First-principles data

## Ga$_{2}$GeTe [#122]
HSE results
volume: 26.8 Å³/atom

## Lu$_{2}$Mn$_{3}$NiGe$_{4}$ [#21]
SevenNet-0 (machine-learned potential) results
volume: 16.2 Å³/atom

## ordered Ta$_{0.5}$Nb$_{1.5}$CN [#156]
r2SCAN+SOC results
volume: 11.2 Å³/atom

## ordered Sn$_{0.2}$Ge$_{0.8}$ [#160], uniaxial strain ∥ [0001]: +0.8%
PET-OMat-S (machine-learned potential) results
volume: 26.6 Å³/atom

## kesterite Ag$_{2}$ZnSnTe$_{4}$, (001) plane strained biaxially by +1.5%
HSE results
volume: 32.7 Å³/atom

## Li$_{6}$YLuAs$_{4}$ [#12]
r²SCAN results
volume: 17.1 Å³/atom

## K$_{2}$ThSnS$_{4}$ [#10]
r²SCAN results
volume: 28.1 Å³/atom

## AuAl [#129]
GGA-PBEsol results
volume: 16.5 Å³/atom

## Ta$_{2}$Se [#129]
revTPSS results
volume: 18.7 Å³/atom
measured: volume 18.67 Å³/atom (diffraction)

## NiInCu$_{2}$ [#119]
r²SCAN results
volume: 13.3 Å³/atom

## SrBaZnN2 [I4mm]
GGA-PBEsol results
volume: 20.3 Å³/atom

## LaPbSbO$_{6}$ [#149], (11$\bar{2}$0) plane strained biaxially by +1%
PET-MAD-S 1.6 (machine-learned potential) results
volume: 15.1 Å³/atom

## In$_{5}$AlSb$_{6}$ [#146]
GGA-PBEsol results
volume: 33.6 Å³/atom

## Au2Cu3In [P-6m2]
r²SCAN results
volume: 15.8 Å³/atom

## La$_{2}$GaAl$_{2}$Ge [#38]
r2SCAN+SOC results
volume: 24.1 Å³/atom

## ordered GaP$_{0.5}$As$_{0.25}$Sb$_{0.25}$ [#156], uniaxial strain ∥ [1$\bar{1}$00]: +2%
r²SCAN results
volume: 23.2 Å³/atom